Na2Sn2O3 (space group I213, no. 199), compare: mixture by RPBE → volume calculated with the RPBE functional 18.52 Å^3/atom, formation energy computed using the RPBE functional -1.278 eV/atom
SrPd2Ga2 (space group I4/mmm, no. 139), compare: mixture by RPBE → volume calculated with the RPBE functional 21.56 Å^3/atom, formation energy computed using the RPBE functional -0.687 eV/atom
AuCu3-type YPt3, compare: elements by RPBE → volume calculated with the RPBE functional 17.90 Å^3/atom, formation energy computed using the RPBE functional -0.973 eV/atom [measured: volume 16.93 Å³/atom (diffraction), formation enthalpy -347.6 kJ/mol (direct synthesis calorimetry)]
PdHgPb (space group F-43m, no. 216), compare: mixture by RPBE → volume calculated with the RPBE functional 25.63 Å^3/atom, formation energy computed using the RPBE functional -0.055 eV/atom